Calculated properties

compound; space group; case; observed; functional; remark; result
cubic cadmium sulphide; No. 216; +3% (001) biaxial strain; unstrained CdS (cubic, F-43m): band gap 2.5 eV (direct); GLLB-SC; -; calculated E_gap 2.1 eV
CuRu₃; No. 187; -; -; MACE-MPA-0 (machine-learned potential); -; lowest optical phonon frequency at Γ (imaginary shown as negative) 104.6 cm⁻¹
CuAg₂Sn; No. 225; constrained to the LiAg₂Sn lattice; -; PBEsol; -; calculated E_gap 0.0 eV
HfTi2N3; I4/mmm; -; -; PET-OMAD-S (machine-learned potential); -; "second-order elastic constant C44 113.4 GPa; ν_H 0.244; longitudinal acoustic velocity (polycrystalline average) 7.242 km s⁻¹; isotropic aggregate V_S 4.216 km s⁻¹; Debye characteristic temperature from elastic data 643.9 K"
Na2HgO2; I4/mmm; -4.5% biaxial strain in the (001) plane, other dimensions held; -; PBEsol; doubtful; "shortest Hg–X distance (X in the first shell) 1.970 angstrom; maximum first-shell Hg–neighbour separation r_max 1.970 angstrom"
rock-salt SrS; Fm-3m; -0.75% biaxial strain in the (001) plane; -; r2SCAN; -; "orientationally averaged effective hole mass (harmonic average) 0.555 mₑ; strain-induced change in total energy 1.486 meV atom⁻¹; average in-plane normal stress (+ tensile, − compressive) -1.059 GPa"
HfIr3; Pm-3m; -; volume 15.13 Å³/atom (diffraction); LAK; -; V/N 16 Å3/atom
hcp Mg; P63/mmc; +1.5% biaxial strain in the (0001) plane; -; LDA; -; "D(E) averaged from about 0.2 eV below to about 0.2 eV above E_F 0.439 states/eV per atom; average v_F 9.379 10⁵ m/s; Drude ħω_p (rms average over x, y and z) 7.871 eV; ab-plane unscreened plasma frequency 7.746 eV; c-axis Drude plasma frequency 8.114 eV; ρ × λ (directional average) 9.306 10⁻¹⁶ Ω m²"